TiPdSi (Pnma) / GGA-PBEsol / average volume per atom 14.4 Å³ per atom
intermetallic Au9Cu2Ag (Cmmm, no. 65) / PET-OMat-S (machine-learned potential) / average volume per atom 17.0 Å³ per atom
scandium tantalum carbide (Sc2TaC2) (C2/c, no. 15) / PET-OMat-S (machine-learned potential) / average volume per atom 14.8 Å³ per atom
intermetallic Ni2ZnSnPb3 (Cm, no. 8) / r²SCAN / average volume per atom 21.3 Å³ per atom
intermetallic NbAl4 (Cm, no. 8) / r²SCAN / average volume per atom 16.8 Å³ per atom
intermetallic Ta3Nb3W4Mo4 (Cmmm, no. 65) / GGA-PBEsol / average volume per atom 16.3 Å³ per atom
copper aluminum germanide (Cu12AlGe3) (Im-3m, no. 229) / GGA-PBEsol / average volume per atom 12.2 Å³ per atom
intermetallic CoPt2Rh12 (I4/m, no. 87) / PET-OMat-S (machine-learned potential) / average volume per atom 14.1 Å³ per atom
intermetallic ZrTaW4 (P63mc, no. 186) / r2SCAN-L / average volume per atom 18.1 Å³ per atom
intermetallic Ta3Mo (Imma, no. 74) / PET-OMAD-S (machine-learned potential) / average volume per atom 17.0 Å³ per atom
SnPtS3Se (Cm, no. 8) / SevenNet-0+D3(BJ) (machine-learned potential) / average volume per atom 20.6 Å³ per atom
Ba2SrSTeSe (Pm) / SevenNet-0 (machine-learned potential) / average volume per atom 36.2 Å³ per atom
rock-salt plutonium monosulfide / rVV10 / average volume per atom 23.0 Å³ per atom [observed: volume 21.14 Å³/atom (diffraction)]
BaCuTeO6 (P312) / SevenNet-0 (machine-learned potential) / average volume per atom 15.3 Å³ per atom
titanium niobium carbide (Ti2NbC) (C2/m, no. 12) / GGA-PBEsol / average volume per atom 13.9 Å³ per atom
intermetallic ZrTi3PdAu (I4/mmm, no. 139) / r2SCAN+SOC / average volume per atom 17.5 Å³ per atom